Computed values

Sb4Ta2O11 (P-1) ((001) biaxial strain, ε = -1.5%) was studied in AK13, where its hole eff. mass (directional harmonic avg.) equals 3.010 m_e. ordered ScP0.5As0.5 (P63/mmc) was studied in GGA-PBEsol, where its density of states within about 0.2 eV of the Fermi energy equals 0.175 states/eV per atom, its Hill shear modulus equals 61.29 GPa, its E_Hill equals 152.1 GPa, its elastic constant C11 equals 157.8 GPa, its elastic constant C12 equals 58.48 GPa and its elastic constant C13 equals 66.82 GPa. Within GGA-PBEsol, AlPb2TaO6 (I4/m) (under an applied pressure of 6 GPa) is found to have an atomic volume of 11.7 Å^3/atom. KAuCl4 (P21/c) (+0.8% [010] uniaxial strain) was studied in r²SCAN, where its atomic volume equals 28.3 Å^3/atom. Measurements on unstrained KAuCl4 (P21/c) find a volume of 27.61 Å³/atom (diffraction). Ca2Au2Cu3 (C2/m) was studied in GGA-PBEsol, where its calculated bandgap equals 0.00 eV. LaNi4Sb2 (R-3m) was studied in GGA-PBEsol, where its theoretical density equals 8.552 g cm⁻³, its nearest-neighbor distance averaged over all atoms equals 2.586 angstrom, its length of lattice vector a equals 4.183 angstrom, its c lattice constant equals 23.73 angstrom and its avg. NN distance at the La site (14 neighbors) equals 3.395 angstrom. Sc2Ti3N4 (P-3m1) ((0001) biaxial strain, ε = +2%) was studied in r²SCAN, where its density of states within about 0.2 eV of the Fermi energy equals 0.414 states/eV per atom, its strain energy equals 12.94 meV/atom and its average in-plane stress (σxx + σyy)/2 (tensile > 0) equals 9.337 GPa. Al3B3N4As2 (P3m1) ((0001)-plane biaxial strain: -1.5%, cell clamped out of plane) was studied in DFT-LDA, where its density of states within about 0.4 eV of the Fermi energy equals 0.097 states/eV per atom. Within RPA@r2SCAN, V2W2C3 (C2/m) is found to have a ΔEf of -0.28 eV atom⁻¹. PbS (I4/mmm) was studied in r²SCAN (remark: doubtful), where its strong optical absorption onset E_onset at 10 μm⁻¹ equals 1.851 eV and its 589 nm extinction coefficient equals 0.880. Within HISS, BaSrHfS4 (Cmmm) is found to have a calculated bandgap of 1.91 eV. VWTa2C4 (R-3m) was studied in r²SCAN, where its ΔEf equals -0.44 eV atom⁻¹. Within r²SCAN, Pd2Si3 (P-4c2) is found to have a theoretical density of 6.420 g cm⁻³, a nearest-neighbor distance averaged over all atoms of 2.460 angstrom, a length of lattice vector a of 5.767 angstrom, a c lattice constant of 9.242 angstrom and an average distance from the Pd site to its first coordination shell of 2.601 angstrom. VCrMnGe (F-43m) was studied in GGA-PBEsol (remark: doubtful), where its elastic constant C12 equals 181.4 GPa, its elastic constant C44 equals 124.1 GPa, its largest single-site spin moment (m_max) equals 1.336 Bohr magnetons, its magnetocrystalline anisotropy energy (positive for an easy axis) equals 0.000 meV/atom, its Ku equals 0.000 MJ/m³ and its orbital moment m_orb of the most strongly magnetic element equals 0.012 Bohr magnetons. Within OFR2, Ag2In5 (C2/m) (remark: doubtful: it includes the strain energy of another functional's geometry) is found to have a ΔEf of 0.02 eV atom⁻¹. Within MACE-MPA-0 (machine-learned potential), Pt4Cd3Al (I4/mmm) is found to have a lowest zone-center optical phonon frequency (negative if imaginary) of 59.60 1/cm.